crystal	space group	lab value	functional	least direct gap by QSGW [eV]
SrBiO2Cl	No. 11	SrBiO2Cl (Cmcm): band gap = 3.5 eV (powder)	QSGW	6.97